At the DFT (r2SCAN) level, TaNb2W2Mo (space group Amm2) shows an a of 3.210 Å, a b of 4.532 Å and a c-axis length of 13.82 Å. According to DFT (r2SCAN), Cu2HgSnS2Te2 (space group C2) has an a of 12.99 Å, a b of 5.903 Å and a c-axis length of 5.923 Å. According to DFT (r2SCAN), Cu substituting for Cd (site 4 of 4) in Cd4HgSeTe4 (space group P1) (1 in 12) has an a of 4.540 Å, a b of 6.408 Å, a c-axis length of 12.04 Å, an average distance from the dopant site to its 4 nearest neighbors of 2.576 Å and a per-atom volume change ΔV/V0 of -2.405 %. According to r2SCAN+rVV10, the point defect Br_Se (site 1 of 4) in Sc2GeSe4 (space group R3m) (1 out of 16) has an a of 3.830 Å, a c-axis length of 39.72 Å, an average distance from the dopant site to its 3 nearest neighbors of 2.763 Å and a per-atom volume change ΔV/V0 of -1.378 %. At the DFT (r2SCAN) level, inverse Heusler Fe2NiGa shows an a of 5.721 Å, a mass density of 8.519 g/cc, a mean distance to the closest neighbouring atom of 2.477 Å and a closest atom–atom distance of 2.477 Å. As measured, Fe2NiGa (F-43m) has a = 5.796 Å (polycrystal, 298 K, X-ray diffraction). At the DFT (r2SCAN) level, the point defect Hf_Nb in NbVO5 (space group Pmn21) (x_Hf = 12.5%) shows an a of 3.716 Å, a b of 3.980 Å, a c-axis length of 12.41 Å, an average distance from the dopant site to its 6 nearest neighbors of 2.066 Å and a per-atom volume change ΔV/V0 of -0.010 %. According to DFT (r2SCAN), the point defect Ru_In in PdIn (space group Pm-3m) (1 out of 16) has an a of 3.256 Å, an average distance from the dopant site to its 8 nearest neighbors of 2.913 Å and a per-atom volume change ΔV/V0 of -1.075 %. According to DFT (r2SCAN), WMo7N4 (space group Pmm2) has an a of 4.210 Å, a b of 4.238 Å and a c-axis length of 8.142 Å. At the DFT (r2SCAN) level, Cd substituting for Ti (site 2 of 2) in D024 TiPt3 (space group P63/mmc) (1 in 8) shows an a of 5.566 Å, a c-axis length of 9.053 Å, an average distance from the dopant site to its 12 nearest neighbors of 2.818 Å and a per-atom volume change ΔV/V0 of 0.698 %. At the DFT (r2SCAN) level, MgTi4InC2 (space group P-6m2) shows an a of 3.114 Å and a c-axis length of 14.55 Å. At the DFT (r2SCAN) level, Sr substituting for Ba in Ba2PbB6O12 (space group R-3) (1 in 4) shows an a of 7.181 Å, a c-axis length of 18.61 Å, an average distance from the dopant site to its 6 nearest neighbors of 2.617 Å and a per-atom volume change ΔV/V0 of -1.668 %. According to hybrid DFT (HSE06), InAl5As6 (space group C2) has an a of 5.750 Å, a b of 17.24 Å and a c-axis length of 5.750 Å.